Computed values

Task: estimate the r2SCAN result for cubic VMnFeIn (F-43m) (lattice fixed to that of VMnFeAl) (remark: doubtful).
Answer: calculated band-gap energy 0.00 eV

Task: estimate the HSE06 result for cubic Mn2CoGe (F-43m) (P = 16 GPa) (remark: doubtful: the run may have ended in a false, metastable or unconverged electronic or spin state).
Answer: near-Fermi-level density of states (DOS, window half-width ≈ 0.2 eV) 0.129 states/eV per atom, spin polarization around the Fermi energy 99.99 % and largest local magnetic moment (spin contribution) 3.921 μB

Task: estimate the vdW-DF-C09 result for BiSb (R3m).
Answer: elastic modulus C44 18.36 GPa, Poisson's ratio ν_H in the Hill approximation 0.283, speed of sound (longitudinal, polycrystalline) 2.822 km s⁻¹, polycrystalline transverse sound velocity 1.554 km s⁻¹ and θ_D from the mean sound velocity 160.7 K

Task: estimate the PET-OMat-S (machine-learned potential) result for PdCu2Zn2 (R-3m) (remark: without LO-TO splitting).
Answer: highest Γ-point phonon frequency 207 1/cm

Task: estimate the GAM result for trigonal CrRhF6 (P-31c) (remark: doubtful: it includes the strain energy of another functional's geometry).
Answer: formation energy per atom -2.10 eV/atom

Q: What does r2SCAN+D3(BJ) give for C6Cl4S4 (P21/c) (+1.2% uniaxial strain along [001])?
A: The a is 8.952 Å, the lattice constant b is 3.821 Å, the lattice parameter c is 16.57 Å, the ρ_calc is 2.023 g/cm³, the average nearest-neighbor distance is 1.561 Å and the min. S–1NN distance is 1.745 Å.

Task: estimate the AM05 result for rhombohedral CsSe3Cl (R3m) (remark: doubtful).
Answer: m_h* (harmonic average over directions) 3.227 m_e

Q: What does r2SCAN+D4 give for triclinic C14H16Cl2N2O6 (P-1) (under biaxial strain of +2.4% in the (100) plane)?
A: The calculated band-gap energy is 1.60 eV.

Task: estimate the SG4 result for tetragonal ZrPd5Ga (P4/mmm).
Answer: formation energy per atom -0.73 eV/atom

Q: What does PBEsol give for tetragonal Ba2ScTaO6 (P4/mmm)?
A: The a is 4.085 Å, the lattice parameter c is 8.278 Å, the ρ_calc is 7.172 g/cm³, the average nearest-neighbor distance is 2.163 Å, the min. O–1NN distance is 1.949 Å and the first-shell O bond distance (max.) is 2.190 Å.

Task: estimate the SevenNet-l3i5 (machine-learned potential) result for trigonal In2Al4As5P (P3m1) (remark: without LO-TO splitting).
Answer: highest Γ-point phonon frequency 355 1/cm

Task: estimate the HSE06 result for monoclinic AgFeBr2I2 (C2).
Answer: m_h* (harmonic average over directions) 1.496 m_e and largest local magnetic moment (spin contribution) 3.948 μB

Q: What does PBEsol give for monoclinic Hf2FeCo6 (C2/m) ((010)-plane biaxial strain: +3%, cell clamped out of plane)?
A: The average nearest-neighbor distance is 2.458 Å, the min. Fe–1NN distance is 2.336 Å and the first-shell Fe bond distance (max.) is 2.497 Å.

Q: What does r2SCAN+rVV10 give for orthorhombic molybdic anhydride (Cmcm) (under biaxial strain of +0.8% in the (100) plane)?
A: The a is 3.745 Å, the lattice constant b is 14.07 Å, the lattice parameter c is 3.763 Å, the ρ_calc is 4.822 g/cm³, the average nearest-neighbor distance is 1.795 Å and the min. O–1NN distance is 1.669 Å.
Experimentally, unstrained MoO3 (orthorhombic, Pnma) has a density of 4.69 g/cm³.

Q: What does MACE-MPA-0 (machine-learned potential) give for rhombohedral Pd2PtNi3 (R-3m)?
A: The average volume per atom is 13.4 A^3/atom.

Q: What does GFN1-xTB (tight binding) give for an atomically thin sheet of WSSe?
A: The calculated lowest direct band-gap energy E_dir is 2.102 eV.

Task: estimate the PBEsol result for rhombohedral silver bismuth diselenide (R3m).
Answer: formation energy per atom -0.09 eV/atom
Experimentally, AgBiSe2 (P-3m1) has a formation enthalpy of -94.1 kJ/mol (298 K, EMF).

Task: estimate the PBEsol result for orthorhombic NaAu3ZrTe4 (Ima2).
Answer: formation energy per atom -0.36 eV/atom

Task: estimate the MGGAC result for SnGeTe3 (P-31m) (-3% biaxial strain in the (0001) plane, other dimensions held).
Answer: near-Fermi-level density of states (DOS, window half-width ≈ 0.2 eV) 0.268 states/eV per atom

Q: What does r2SCAN give for orthorhombic La2Pt8P (Amm2) (+2.4% uniaxial strain parallel to [100])?
A: The average volume per atom is 18.8 A^3/atom.

Task: estimate the PBEsol result for TaV2Si6 (C222) (at 5 GPa).
Answer: near-Fermi-level density of states (DOS, window half-width ≈ 0.2 eV) 0.485 states/eV per atom

Q: What does r2SCAN give for orthorhombic ordered GaTe0.5Se0.5 (Ima2) (under biaxial strain of +1.5% in the (001) plane)?
A: The total energy per atom referenced to zero strain is 1.913 meV/atom and the average of the two in-plane principal stresses (tension taken as positive) is 0.733 GPa.

Task: estimate the r2SCAN result for hexagonal TiW2AlC2 (P63/mmc) ((0001)-plane biaxial strain: +3%, cell clamped out of plane).
Answer: calculated band-gap energy 0.00 eV

Q: What does HSE06 give for Ba2Au2STeF2 (P4mm) (remark: doubtful: two programs disagree under PBEsol)?
A: The lattice parameter c is 9.409 Å.

Task: estimate the HSEsol result for hexagonal SrNbO3 (P63mc) (P = 15 GPa).
Answer: average volume per atom 12.4 A^3/atom
Experiment gives SrNbO3 (Pnma) at ambient pressure a volume of 13.07 Å³/atom (diffraction).

Task: estimate the CHGNet 0.3.0 (machine-learned potential) result for GeCN2 (P63/mmc).
Answer: average volume per atom 14.2 A^3/atom

Task: estimate the r2SCAN result for Ti6O (P-31c).
Answer: average volume per atom 15.3 A^3/atom
In experiments on Ti6O (P-31c), the volume is 15.49 Å³/atom (diffraction).

Task: estimate the RPA@r2SCAN result for rhombohedral MgAl2HfO6 (R3).
Answer: formation energy per atom -3.38 eV/atom

Q: What does PET-OMat-S (machine-learned potential) give for monoclinic Y3Cd4Al2 (C2/m)?
A: The bulk elastic modulus is 63 GPa.

Task: estimate the HSE06 result for tetragonal indium monobismuthide (P4/mmm) (P = 2 GPa).
Answer: near-Fermi-level density of states (DOS, window half-width ≈ 0.2 eV) 0.484 states/eV per atom

Q: What does WC give for Sc2AuGa3 (P3m1) (+3.6% shear strain between [0001] and [11-20])?
A: The near-Fermi-level density of states (DOS, window half-width ≈ 0.2 eV) is 0.262 states/eV per atom.

Q: What does r2SCAN give for TaTiNbW4Cr (R-3m) (R-3m order with 100% unlike pairs)?
A: The average volume per atom is 15.8 A^3/atom.